With PBEsol, we obtain for InGa2PBi2 (I-4m2) (+1.5% biaxial strain in the (001) plane) a perpendicular strain ε_⊥ along the (001) normal of -1.664 %.
Calculations on orthorhombic perovskite ZrSrO3 (Pnma) (-1% uniaxial strain along [010]) with r2SCAN yield a cell volume per atom of 13.9 Å^3/atom. As measured, unstrained ZrSrO3 (Pnma) has a volume of 13.79 Å³/atom (diffraction).
Calculations on MgAs2TiS6 (R3) with PET-OMat-S (machine-learned potential) (remark: without LO-TO splitting) yield a maximum zone-center phonon frequency (no LO-TO splitting) of 363 cm^-1.
Calculations on hcp Au (-1.6% biaxial strain in the (11-20) plane) with PBE+D3 yield a cell volume per atom of 17.1 Å^3/atom. Experiment gives unstrained Au (P63/mmc) a volume of 17.77 Å³/atom (diffraction).
Calculations on Mn2GeMoO7 (Cm) (-2% biaxial strain in the (001) plane) with PBEsol yield a maximum distance from Ge to its first-shell neighbors of 1.784 angstrom and a perpendicular strain ε_⊥ along the (001) normal of 2.189 %.
Calculations on CrLiO2 (C2/m) with PBE yield a calculated energy gap of 1.49 eV.
With r2SCAN, we obtain for ordered Si0.5Ge2.5N4 (Pm) (+0.8% biaxial strain in the (001) plane) a unit cell dimension a of 8.030 angstrom, a unit-cell parameter b of 3.076 angstrom, a cell length c of 7.959 angstrom, a ρ of 4.921 g/cm^3, an average nearest-neighbor distance of 1.810 angstrom and a shortest Si nearest-neighbour distance of 1.735 angstrom.
Calculations on In5CuO8 (F-43m) with PBEsol (remark: doubtful: it includes the strain energy of another functional's geometry) yield an E_form of -1.44 eV per atom.